Calculated properties

ordered Sc0.25In0.75N [P3m1] by DFT-PBE → V/N 16 Å³ per atom
AlGa5N6 [Cm] by DFT-PBEsol → mean Al-site bond distance (CN = 4) 1.903 angstrom
Ta2TiVC4 [Pmmm] by DFT-PBEsol → enthalpy of formation -0.7 eV/atom
dithallium sulfide, 2D slab by WC → mean 2D Young's modulus 13.44 N/m
Si8C5Ge3 [Pm] by DFT-PBEsol → enthalpy of formation 0.3 eV/atom
Sc2AgTiN4 [P-6m2], biaxially strained by -1.5% in the (0001) plane, cell otherwise fixed by revPBE → D(E) averaged from about 0.2 eV below to about 0.2 eV above EF 0.172 states/eV per atom, elastic strain energy 6.599 meV/atom, average in-plane stress (tensile positive) -5.708 GPa
zinc metavanadate [C2], (001)-plane biaxial strain: +0.75% by DFT-r2SCAN → average electron effective mass 3.97 m₀
rock-salt LaSb [Fm-3m] by MACE-MPA-0 (machine-learned potential) → bulk elastic modulus 50 GPa [measured: bulk modulus 71.5 GPa (powder, high-pressure X-ray diffraction)]